DFT results

Calculations on wurtzite Si₀.₅Ge₀.₅ with r²SCAN (remark: doubtful: it includes the strain energy of another functional's geometry) yield a ΔH_f of 0.04 eV per atom.
Calculations on Si₃C (space group R3m, no. 160) with WC (remark: doubtful: it includes the strain energy of another functional's geometry) yield a ΔH_f of 0.27 eV per atom.
With MACE-MPA-0 (machine-learned potential), we obtain for Sn substituting for Ga (site 3 of 3) in InGa3N4 (space group P3m1) (1 in 12) an energy of substitution of 1.53 eV.
With PET-MAD-S 1.6 (machine-learned potential), we obtain for a 2D slab of NbS₂ (space group P6₃/mmc, no. 194) (layer count 1) (remark: doubtful: it includes the strain energy of another functional's geometry) a ΔH_f of -1.20 eV per atom.
With GGA-PBEsol, we obtain for Pt₄Al₃Ge (space group R3, no. 146) a mass density of 13.23 g/cm³, an avg. NN distance r_NN of 2.582 angstrom, a lattice constant a of 6.910 angstrom, a lattice constant c of 8.507 angstrom and a Pt–neighbour distance averaged over the 7 closest atoms of 2.618 angstrom.
With LAK, we obtain for neutral antisite magnesium on the zinc sublattice in MgCdZnS₃ (space group P3m1, no. 156) (24-atom host supercell) a theoretical highest occupied to lowest unoccupied eigenvalue gap of 2.874 eV.
Calculations on the (101̄0) facet of ZrTaC₂ (space group R3̄m, no. 166) (4.7-Å-thick slab) with GGA-PBE yield an avg. NN distance r_NN of 2.100 angstrom, an extent of the slab's atomic coordinates along the surface normal of 3.576 angstrom and a minimum nearest-neighbour distance of 2.001 angstrom.
Calculations on the (110) facet of c-BP (4.8-Å-thick slab) with HSE yield a theoretical band gap of 0.00 eV. In the lab, bulk BP (F-43m) shows a band gap of 2.0 eV (298 K).
With r²SCAN, we obtain for Ir₅Co₃Al₈ (space group Amm2, no. 38) (remark: doubtful: it includes the strain energy of another functional's geometry) a ΔH_f of -0.87 eV per atom.
With GW (G₀W₀@PBE), we obtain for Ga3AlO6 (space group R3) a theoretical band gap of 4.94 eV. When Al0.5Ga1.5O3 (alloy, monoclinic beta, C2/m) is measured, the band gap is 5.15 eV (film, XPS energy loss onset).
Calculations on the (11-20) surface of w-BN (space group P63mc) (10.2 Å film) with SCAN yield a valence band maximum below the vacuum level of 6.98 eV.
With PW91, we obtain for Na4Zn4SiCSe2 (space group I4mm) a CBM effective mass of 0.89 mₑ.
Calculations on a substitutional fluorine impurity at the oxygen site (site 2 of 4) in CdZnW₂O₈ (space group P2, no. 3) (doped with 6.25% fluorine) with GGA-PBEsol (remark: doubtful: the moment doesn't fit the electron count, so bands are partly filled on this k-mesh) yield a total spin moment m_s of the cell of 0.799 Bohr magnetons and a maximum atom-resolved spin moment of 0.360 Bohr magnetons.
With MACE-MPA-0 (machine-learned potential), we obtain for the neutral copper interstitial in Y₂ScInN₄ (space group C2/m, no. 12) (32 atoms per supercell, pure elements as reference) an E_f of 4.01 eV.
With PET-OMAD-S (machine-learned potential), we obtain for the (100) facet of FeB-type HfSi (10.3-Å-thick slab) a specific surface energy of 2.45 J m-2.
With r²SCAN, we obtain for neutral antisite zinc on the cadmium sublattice (site 1 of 2) in MgCd₂ZnO₄ (space group Pm, no. 6) (32 atoms per supercell, pure elements as reference) an E_f of -0.80 eV.